Q: What does PET-OMat-S (machine-learned potential) give for GaS (I4/mcm) (at 2 GPa)?
A: The mean atomic volume is 20.5 A^3/atom.
In the lab, GaS (P63/mmc) at ambient pressure shows a volume of 21.57 Å³/atom (diffraction).

Task: estimate the LDA result for ordered MoS<sub>0.25</sub>Se<sub>1.75</sub> (Pm) (-1.5% biaxial strain in the (001) plane) (remark: doubtful).
Answer: CBM effective mass 0.51 m_0

Q: What does MACE-MPA-0 (machine-learned potential) give for Cs2LiGaI6 (P4/mmm)?
A: The polycrystalline shear modulus in the Voigt-Reuss-Hill approximation is 4.39 GPa, the E<sub>VRH</sub> is 10.83 GPa, the elastic stiffness constant C<sub>11</sub> is 26.38 GPa, the elastic stiffness constant C<sub>12</sub> is 5.66 GPa, the elastic stiffness constant C<sub>13</sub> is 4.10 GPa and the elastic stiffness constant C<sub>33</sub> is 4.15 GPa.

Task: estimate the PBE result for ZnCo<sub>3</sub>F<sub>8</sub> (P2/m).
Answer: maximum local spin moment 2.706 Bohr magnetons